{"formula": "MnNBr", "sg": "P-6m2", "case": "at 4 GPa", "xc": "LDA+U", "remark": "not the ground state", "magnetic moment [Bohr magnetons per atom]": 1.33}
{"formula": "Mn4N (tetramanganese nitride)", "sg": "#221", "experimental value": "saturation moment per atom 0.2 μB (0 K)", "xc": "WC", "remark": "doubtful", "magnetic moment [Bohr magnetons per atom]": 0.31}
{"formula": "Sr3Mn2O8", "sg": "R-3m", "case": "on the lattice of Ba3Mn2O8", "xc": "GGA-PBEsol", "magnetic moment [Bohr magnetons per atom]": 0.31}
{"formula": "Sr2RuNbO6", "sg": "#123", "xc": "r²SCAN", "magnetic moment [Bohr magnetons per atom]": 0.12}
{"formula": "HfVN2", "sg": "#123", "xc": "r²SCAN", "remark": "doubtful", "magnetic moment [Bohr magnetons per atom]": 0.54}
{"formula": "hcp nickel", "case": "P = 4.5 GPa", "experimental value": "Ni (Fm-3m) at ambient pressure: saturation moment per atom 0.6 μB (bulk value)", "xc": "GGA-PBEsol", "magnetic moment [Bohr magnetons per atom]": 0.61}
{"formula": "CoPdAgIn", "sg": "#216", "case": "P = 4 GPa", "xc": "r²SCAN+rVV10", "magnetic moment [Bohr magnetons per atom]": 0.51}
{"formula": "AlB2-type holmium diboride", "case": "(0001) in-plane biaxial strain of +2%, no out-of-plane cell relaxation", "experimental value": "unstrained HoB2 (P6/mmm): saturation moment per atom 3.003 μB (single crystal, 2 K, SQUID magnetization at 5 T along the easy axis)", "xc": "r²SCAN", "magnetic moment [Bohr magnetons per atom]": 1.33}
{"formula": "YMnTlO4", "sg": "P4/nmm", "xc": "r²SCAN", "magnetic moment [Bohr magnetons per atom]": 0.43}
{"formula": "PdCo", "sg": "C2/m", "experimental value": "PdCo (phase not stated): saturation moment per atom 1.16 μB", "xc": "GGA-PBE", "magnetic moment [Bohr magnetons per atom]": 1.10}
{"formula": "MnAgP", "sg": "#189", "case": "constrained to the MnNiP lattice", "xc": "GGA-PBE", "magnetic moment [Bohr magnetons per atom]": 0.46}
{"formula": "Cs2MnFeS4", "sg": "#44", "case": "-3% equibiaxial strain in (001)", "xc": "optB88-vdW", "remark": "not the ground state", "magnetic moment [Bohr magnetons per atom]": 0.53}
{"formula": "NiPt", "sg": "#166", "experimental value": "NiPt (disordered, Fm-3m): saturation moment per atom 0.25 μB (disordered, vibrating sample magnetometer)", "xc": "PW91", "magnetic moment [Bohr magnetons per atom]": 0.50}
{"formula": "cubic SrRuO3", "sg": "Pm-3m", "case": "at 5 GPa", "experimental value": "SrRuO3 (orthorhombic distorted perovskite (GdFeO3 type), Pnma) at ambient pressure: saturation moment per atom 0.28 μB (high-field magnetization)", "xc": "r²SCAN", "magnetic moment [Bohr magnetons per atom]": 0.41}
{"formula": "RbMnSb", "sg": "#129", "xc": "r²SCAN", "magnetic moment [Bohr magnetons per atom]": 0.00}
{"formula": "Cr2HfTiN4", "sg": "P2/m", "case": "+1.2% shear strain between [100] and [010]", "xc": "GGA-PBE", "magnetic moment [Bohr magnetons per atom]": 0.51}
{"formula": "Co2VMoO8", "sg": "C2/m", "xc": "r²SCAN", "magnetic moment [Bohr magnetons per atom]": 0.08}
{"formula": "HfVSe4", "sg": "#14", "xc": "GGA-PBEsol", "magnetic moment [Bohr magnetons per atom]": 0.17}
{"formula": "FeGeSi3", "sg": "#62", "xc": "GGA-PBE", "magnetic moment [Bohr magnetons per atom]": 0.00}
{"formula": "Fe2OS", "sg": "#156", "xc": "GGA-PBEsol", "remark": "not the ground state; doubtful", "magnetic moment [Bohr magnetons per atom]": 0.24}
{"formula": "infinite-layer CaFeO2", "sg": "#123", "xc": "HSEsol", "magnetic moment [Bohr magnetons per atom]": 0.98}
{"formula": "CaNi2O4", "sg": "#88", "case": "(001) in-plane biaxial strain of +3.6%, no out-of-plane cell relaxation", "xc": "GGA-PBEsol", "magnetic moment [Bohr magnetons per atom]": 0.29}
{"formula": "Fe6CuSn4", "sg": "#166", "case": "P = 5 GPa", "xc": "GGA-PBEsol", "magnetic moment [Bohr magnetons per atom]": 1.10}
{"formula": "Cr2AgTe4", "sg": "#227", "xc": "revTPSS", "magnetic moment [Bohr magnetons per atom]": 0.78}